Calculated properties

At the r²SCAN level, PbLaBiZrO6 (space group R3) shows a strong optical absorption onset E_onset at 10 μm⁻¹ of 3.780 eV, a reflectance at 589 nm of 17.30 %, a real refractive index (589 nm) of 2.425, an optical constant k at λ = 589 nm of 0.000, a real refractive index (193 nm) of 2.295 and an optical constant k at λ = 193 nm of 1.691.

According to PBEsol, CrSi2 (space group P4/mmm) (remark: not the ground state) has a θD from elastic constants of 606.0 K. In the lab, CrSi2 (P6222) shows a Debye temperature of 793 K (single crystal, from elastic constants, from the single-crystal elastic constants of Nakamura).